Compound; Symmetry; System; Theory; Result; experiment
LuAG (Lu3Al5O12); -; gap: G0W0, wavelength: 193, thickness: 500; G₀W₀@r2SCAN; one-shot GW gap Eg to which the spectrum is adjusted 7.72 eV; band gap 7.0 eV (garnet)
CoSeCl; C2/m; gap: G0W0, wavelength: 193, thickness: 500; G₀W₀@r2SCAN; one-shot GW gap Eg to which the spectrum is adjusted 1.42 eV; -
MgHg2Cd2Te5 (magnesium mercury cadmium telluride); I-4m2, tetragonal; -; G₀W₀@r2SCAN; "one-shot GW gap Eg to which the spectrum is adjusted 1.18 eV; computed electronic energy gap Eg in the G0W0 approximation 1.18 eV"; -
brookite (TiO2); -; gap: G0W0, wavelength: 589, thickness: 500; G₀W₀@r2SCAN; one-shot GW gap Eg to which the spectrum is adjusted 3.97 eV; band gap 3.0 eV (brookite)
Mg3SeS2; Immm; -; G₀W₀@r2SCAN; "one-shot GW gap Eg to which the spectrum is adjusted 4.24 eV; computed electronic energy gap Eg in the G0W0 approximation 4.24 eV"; -
GeSi3; I-42d; -; G₀W₀@r2SCAN; "one-shot GW gap Eg to which the spectrum is adjusted 1.25 eV; computed electronic energy gap Eg in the G0W0 approximation 1.25 eV"; -
Sc2S3; Fddd; gap: G0W0, wavelength: 589, thickness: 500; G₀W₀@r2SCAN; one-shot GW gap Eg to which the spectrum is adjusted 2.50 eV; band gap 2.53 eV (powder, diffuse reflection spectroscopy)
Mg2ZnS3 (magnesium zinc sulfide); Cc, monoclinic; -; G₀W₀@r2SCAN; "one-shot GW gap Eg to which the spectrum is adjusted 4.88 eV; computed electronic energy gap Eg in the G0W0 approximation 4.88 eV"; -